{"formula": "CdZn5O6", "sg": "No. 156", "case": "Fe_{Zn} center (site 1 of 5), sublattice concentration 1/15", "xc": "DFT (PBE)", "remark": "doubtful: the moment doesn't fit the electron count, so bands are partly filled on this k-mesh", "total spin moment per cell [μB]": 4.6, "largest single-site spin moment (m_max) [μB]": 3.402}
{"formula": "Hf2CoCuGe2", "sg": "R3m", "xc": "DFT (PBEsol)", "lattice constant a [Å]": 4.118, "lattice constant c [Å]": 20.17}
{"formula": "ZrSnSe4", "sg": "P-3m1", "case": "neutral Se vacancy (site 1 of 4), 36-atom cell", "xc": "HSE06@PBE", "calculated largest energy gap near the Fermi level [eV]": 1.005, "calculated HOMO-LUMO gap [eV]": 1.005}
{"formula": "SiGe", "sg": "Cm", "case": "B substituting for Si (site 4 of 5), 1 in 15", "xc": "PW91", "calculated HOMO-LUMO gap [eV]": 0.000}
{"formula": "Ag3Ir", "sg": "No. 221", "xc": "DFT (PBE)", "formation energy from the elements [eV atom⁻¹]": 0.4}
{"formula": "Al3N2As", "sg": "No. 156", "case": "(11-20) facet, 6.5 Å thick layer", "xc": "DFT (PBEsol)", "IP [eV]": 4.6}
{"formula": "Al2O3", "sg": "No. 148", "case": "(11-20) facet, 9.6 Å thick layer", "xc": "DFT (PBE)", "calculated minimum direct energy gap [eV]": 3.733, "experimental value": "bulk Al2O3 (α, R-3c): band gap = 8.8 eV (direct)"}
{"formula": "LaB2C2", "sg": "No. 127", "xc": "LAK", "DOS within ~0.4 eV of EF [states/eV per atom]": 0.183}
{"formula": "Zr2Pt2SiGe3", "sg": "Pm", "xc": "DFT (PBE)", "mass density [g/cc]": 9.555, "mean nearest-neighbour distance [Å]": 2.581, "lattice constant a [Å]": 5.604, "b-axis lattice constant [Å]": 4.079, "lattice constant c [Å]": 6.225, "∠(a, c) of the conventional cell [°]": 91.23}
{"formula": "V6SnSi", "sg": "No. 200", "xc": "DFT (r2SCAN)", "remark": "doubtful", "DOS within ~0.4 eV of EF [states/eV per atom]": 1.057}
{"formula": "C14 Laves phase ZrRe2", "case": "N_{i}^× center, 36-atom supercell, Re-rich conditions", "xc": "DFT (r2SCAN)", "formation energy E_f [eV]": 0.3}
{"formula": "MgZnO2", "sg": "No. 156", "case": "(11-20) facet, 4.9 Å thick layer", "xc": "DFT-LDA", "IP [eV]": 6.0}
{"formula": "Ir2Cu", "sg": "No. 140", "case": "(101) facet, 8.8 Å thick layer", "xc": "DFT (PBE)", "E_vac − EF [eV]": 5.1}
{"formula": "TiCu6Al", "sg": "No. 25", "case": "Al_{Ti}^× center, 32-atom host supercell, chemical potentials taken from the elemental phases", "xc": "DFT (PBEsol)", "formation energy E_f [eV]": -0.6}
{"formula": "InAlAsSb", "sg": "No. 25", "case": "In_{Sb}^× center, 32-atom host supercell, chemical potentials taken from the elemental phases", "xc": "DFT (PBE)", "remark": "doubtful", "formation energy E_f [eV]": 1.5}
{"formula": "alpha-GeSe", "sg": "No. 62", "case": "2D sheet, 3-layer", "xc": "DFT-LDA", "E_vac − E_CBM [eV]": 4.0, "experimental value": "GeSe (Pnma): electron affinity = 4.27 eV (ionisation energy less the band gap)"}
{"formula": "Ga2NAs", "case": "(11-20)-oriented film, thickness ≈ 7 Å, indices referred to the ordered cell", "xc": "hybrid DFT (HSE06)", "calculated minimum direct energy gap [eV]": 1.285}
{"formula": "CsNa3O2", "sg": "No. 12", "case": "(100) facet, 20.1 Å thick layer", "xc": "DFT-LDA", "remark": "doubtful: it includes the strain energy of another functional's geometry", "surface energy σ [J m-2]": 0.3}
{"formula": "Ta2W2Mo3", "sg": "No. 12", "case": "(110) facet, 8.7 Å thick layer", "xc": "DFT (PBEsol)", "surface energy σ [J m-2]": 3.5}
{"formula": "Al2BAs3", "sg": "P3m1", "case": "Si substituting for As (next to 1 B), 1 in 12", "xc": "DFT (PBE)", "calculated HOMO-LUMO gap [eV]": 0.000}
{"formula": "ZrSi3O8", "sg": "No. 65", "case": "(010) facet, 9.5 Å thick layer", "xc": "DFT (PBEsol)", "mean nearest-neighbour distance [Å]": 1.775, "height difference between the highest and lowest nuclei in the film [Å]": 8.567, "shortest nearest-neighbor distance [Å]": 1.675}
{"formula": "In4Se3S", "sg": "No. 156", "case": "V_{Se}^× center (site 3 of 3), periodic cell with 32 atoms", "xc": "r2SCAN+D3(BJ)", "calculated largest energy gap near the Fermi level [eV]": 0.627, "calculated HOMO-LUMO gap [eV]": 0.627}
{"formula": "PbFCl-type BiOBr", "case": "O_{i}^× center, 24-atom host supercell, chemical potentials taken from the elemental phases", "xc": "r2SCAN+D3(BJ)", "formation energy E_f [eV]": 0.8}
{"formula": "trigonal Se", "case": "H_{i}^× center, periodic cell with 27 atoms", "xc": "PBE+D3", "remark": "doubtful", "total spin moment per cell [μB]": 0.333, "largest single-site spin moment (m_max) [μB]": 0.140}